DFT results

DFT-r2SCAN run on Ga2N3Si (#14) finished: energy of formation = -0.74 eV per atom
r²SCAN+rVV10 run on TiSbTe4 (P1) finished: energy of formation = -0.46 eV per atom
DFT-r2SCAN run on CuLaS2 (#156), (0001) surface (remark: may be polar) finished: surface energy = 0.41 J/m²
DFT-r2SCAN run on CrMo3PtRh11 (#25) finished: net moment = 0.00 μB per atom
r²SCAN+rVV10 run on Cu2GeSb2S6 (P-42c), (100) surface (remark: may be polar) finished: surface energy = 0.64 J/m²
DFT-r2SCAN run on γ-BrCu finished: volume = 22.5 Å³ per atom [experiment: volume = 23.09 Å³/atom (diffraction)]
DFT-HSE06 run on CoGa2O6Pt (#58) (remark: the magnetic order is undecided) finished: largest atomic moment = 2.64 μB, magnetisation = 0.00 T, lead of parallel spins over the best other order = 0.0 meV per magnetic atom
r²SCAN+U+rVV10 run on C2CuFeO6 (#4) finished: largest atomic moment = 3.46 μB, magnetisation = 0.00 T, lead of parallel spins over the best other order = -7 meV per magnetic atom
r²SCAN+rVV10 run on BiAuO(SO4) (P-1) finished: energy of formation = -1.17 eV per atom
r²SCAN+U run on CoNaO4Ta (#14) finished: energy of formation = -2.44 eV per atom
DFT-r2SCAN run on CoN4VY2 (#7) finished: density = 5.44 g/cm³, energy above competing phases = 196 meV/atom, cohesive energy = 5.73 eV/atom
DFT-r2SCAN run on ordered Sn0.25Si0.75 (#5) finished: density = 3.40 g/cm³, energy above competing phases = 62 meV/atom, cohesive energy = 4.25 eV/atom
r²SCAN+rVV10 run on La2Pd2S5 (Cmcm) finished: density = 5.41 g/cm³, energy above competing phases = 41 meV/atom, cohesive energy = 5.22 eV/atom
DFT-r2SCAN run on LiY (#12) (remark: the magnetic order is undecided) finished: net moment = 0.00 μB per atom
r²SCAN+rVV10 run on GaYZn3 (#107), spin polarisation off finished: theoretical band gap = 0.00 eV
r²SCAN+U+rVV10 run on BMnO4Pb (#62) finished: energy of formation = -2.11 eV per atom